First-principles data

## La2Pd3Ge (space group R-3m, rhombohedral)
DFT-HSE06 results
density of states within about 0.2 eV of the Fermi level: 0.527 states/eV per atom

## RbLiCdSe2 (space group I-4m2)
DFT-PBEsol results
static dielectric constant: 11.2

## CuIn2AsSe2 (space group I-4m2, tetragonal), (001)-plane biaxial strain: +1.5%
MACE-MPA-0 (machine-learned potential) results
energy relative to the unstrained cell: 2.009 meV/atom
mean in-plane stress, positive in tension: 0.795 GPa

## HfRuAl2 (space group F-43m, cubic)
PET-OMAD-S (machine-learned potential) results
bulk modulus: 152 GPa

## Be2Mg2Se3Te (space group R3m)
DFT-r2SCAN results
lowest optical phonon at the zone centre (negative if imaginary): 29.18 cm⁻¹
mean electronic relative permittivity: 5.238
long-wavelength refractive index (mean over directions): 2.289

## TaZrS3Te (space group P3m1, trigonal)
HSE06+D3(BJ) results
elastic constant C33: 72.88 GPa
elastic constant C44: 9.38 GPa
Poisson's ratio (Hill average): 0.306

## RhGa2In (space group I-4m2, tetragonal)
PBEsol+DMFT results
largest lasting moment of a d shell in the paramagnet: 0.093 μB
largest instantaneous moment of a d shell: 1.157 μB
mass enhancement of the quasiparticles: 1.077

## TiSi4C5 (space group I-4, tetragonal), (001)-plane biaxial strain: +1.2%
DFT-PBEsol results
remark: without LO-TO splitting
highest zone-center phonon frequency: 794 cm⁻¹

## BaMg2Cu2 (space group I4/mmm, tetragonal)
DFT-HSE06 results
volume: 24.5 Å³ per atom

## Hf3STe5 (space group R3, rhombohedral)
rVV10 results
density of states within about 0.4 eV of the Fermi level: 0.250 states/eV per atom

## Mo2CSi (space group Pmm2, orthorhombic)
DFT-r2SCAN results
density: 7.497 g/cm³
mean distance to the nearest neighbour: 2.280 Å
lattice constant a: 2.934 Å
lattice constant b: 3.042 Å
lattice constant c: 5.759 Å
mean distance from the Mo site to its first shell of neighbours: 2.222 Å

## TiZn2Ga (space group P4/mmm, tetragonal)
PET-OMat-S (machine-learned potential) results
bulk modulus: 96 GPa

## h-BN (space group P63/mmc), at 8 GPa
DFT (LDA) results
volume: 7.5 Å³ per atom
experimental value: BN (P63/mmc) at ambient pressure: volume 9.04 Å³/atom (diffraction)

## HgCdSTe (space group R3m, rhombohedral), fixed HgZnSTe cell
AM05 results
density of states within about 0.2 eV of the Fermi level: 0.052 states/eV per atom

## TaP (space group I41md, tetragonal)
DFT-PBEsol results
lowest optical phonon at the zone centre (negative if imaginary): 144.0 cm⁻¹

## AuPbSb (space group F-43m, cubic)
DFT-r2SCAN results
remark: without LO-TO splitting
highest zone-center phonon frequency: 82 cm⁻¹